First-principles data

At the PET-OMAD-S (machine-learned potential) level, ordered GaTe₀.₅S₀.₅ (R3̄m, #166) (remark: without LO-TO splitting) shows a highest optical phonon frequency at Γ of 157 cm^-1.
According to PBE, AgCuS (Cmcm, #63) (remark: without LO-TO splitting) has a highest optical phonon frequency at Γ of 304 cm^-1.
According to PBE, TiGe (F-43m) (remark: without LO-TO splitting) has a highest optical phonon frequency at Γ of 243 cm^-1.
According to PET-OMAD-S (machine-learned potential), Ti₃NbSi₂Ge₂ (Pmmm, #47) (remark: without LO-TO splitting) has a highest optical phonon frequency at Γ of 372 cm^-1.
At the r2SCAN level, a 2D slab of MoSSe (-3% biaxial strain in its plane) (remark: without LO-TO splitting) shows a highest optical phonon frequency at Γ of 437 cm^-1.
According to r2SCAN, TiSiO₄ (Cmmm, #65) (remark: without LO-TO splitting) has a highest optical phonon frequency at Γ of 874 cm^-1.
As measured, S (orthorhombic S8, Fddd) has a highest zone-centre phonon of 470 cm⁻¹ (powder, Raman). According to PBEsol, S (P3221) (remark: without LO-TO splitting) has a highest optical phonon frequency at Γ of 473 cm^-1.
According to LDA, Al₄TeSeS₂ (P3m1, #156) (remark: without LO-TO splitting) has a highest optical phonon frequency at Γ of 469 cm^-1.
At the MACE-MPA-0 (machine-learned potential) level, RbInSiO4 (P63) (remark: without LO-TO splitting) shows a highest optical phonon frequency at Γ of 1016 cm^-1.
At the GFN1-xTB (tight binding) level, W₂MoTaS₈ (P6̄m2, #187) (remark: without LO-TO splitting) shows a highest optical phonon frequency at Γ of 443 cm^-1.
According to PBEsol, Cd2ZnS2Se (I-4m2) (+1% biaxial strain in the (001) plane) (remark: without LO-TO splitting) has a highest optical phonon frequency at Γ of 288 cm^-1.
When SiC (F-43m) is measured, the highest zone-centre phonon is 797.5 cm⁻¹ (3C (zinc blende), 292 K, FTIR reflectance). At the PBE level, 3C-SiC (F-43m) (remark: without LO-TO splitting) shows a highest optical phonon frequency at Γ of 775 cm^-1.
According to PBE, CaHBr (P63/mmc) (remark: without LO-TO splitting) has a highest optical phonon frequency at Γ of 952 cm^-1.
At the PBEsol level, Cu2GaScO4 (P-3m1) (remark: without LO-TO splitting) shows a highest optical phonon frequency at Γ of 744 cm^-1.
According to SevenNet-0 (machine-learned potential), Sr₃EuSi₈ (R32, #155) (remark: without LO-TO splitting) has a highest optical phonon frequency at Γ of 344 cm^-1.
When InP (F-43m) is measured, the highest zone-centre phonon is 306.9 cm⁻¹ (zinc blende (B3), confocal micro-Raman). According to LDA, zinc-blende InP (F4̄3m, #216) (remark: without LO-TO splitting) has a highest optical phonon frequency at Γ of 307 cm^-1.
At the MACE-MPA-0 (machine-learned potential) level, CoPd2Ni (Pmm2) (remark: without LO-TO splitting) shows a highest optical phonon frequency at Γ of 222 cm^-1.
According to PET-MAD-S 1.6 (machine-learned potential), ordered Ge₀.₉Si₀.₁ (I4̄m2, #119) (+2.4% shear strain between [001] and [100]) (remark: without LO-TO splitting) has a highest optical phonon frequency at Γ of 386 cm^-1.
According to SevenNet-0 (machine-learned potential), La₃Os₄Fe₄B₆ (Fmm2, #42) (remark: without LO-TO splitting) has a highest optical phonon frequency at Γ of 604 cm^-1.
At the MACE-MPA-0 (machine-learned potential) level, thortveitite-type Y₂Si₂O₇ (+0.5% uniaxial strain along [010]) (remark: without LO-TO splitting) shows a highest optical phonon frequency at Γ of 1032 cm^-1.
According to LDA, matlockite (PbFCl) (P4/nmm) (-2.25% biaxial strain in the (001) plane, other dimensions held) (remark: without LO-TO splitting) has a highest optical phonon frequency at Γ of 321 cm^-1.
At the PBE level, a 2D slab of ZrAsBr (+1% biaxial strain in its plane) (remark: without LO-TO splitting) shows a highest optical phonon frequency at Γ of 251 cm^-1.
As measured, TaAs (I41md) has a highest zone-centre phonon of 261 cm⁻¹ (at room temperature, by polarised Raman scattering, on a single crystal). At the PET-MAD-S 1.6 (machine-learned potential) level, TaAs (P6̄m2, #187) (+1.5% biaxial strain in the (0001) plane) (remark: without LO-TO splitting) shows a highest optical phonon frequency at Γ of 248 cm^-1.
According to MACE-MPA-0 (machine-learned potential), Sc₂LuAlO₆ (R3, #146) (remark: without LO-TO splitting) has a highest optical phonon frequency at Γ of 634 cm^-1.